* tetragonal TmPd2Si2 (#139): DFT (PBEsol) unit-cell edge length a 4.095 angstrom, cell length c 9.912 angstrom, crystallographic density D_x 8.753 g/cc, ⟨d_NN⟩ 2.526 angstrom, shortest interatomic distance 2.321 angstrom [lab value: a = 4.098, c = 9.882 Å]
* La8Ir3PdAu4 (R-3m): vdW-DF-C09 average DOS within approximately ±0.4 eV of the Fermi level 0.567 states/eV per atom
* trigonal Mg3Y3RhCuZn (#143), neutral V_{Y} defect, 27-atom cell, from the pure elements: MACE-MPA-0 (machine-learned potential) energy of formation 2.59 eV
* triclinic Mn2VB4 (#1): SevenNet-0 (machine-learned potential) formation enthalpy -0.60 eV/atom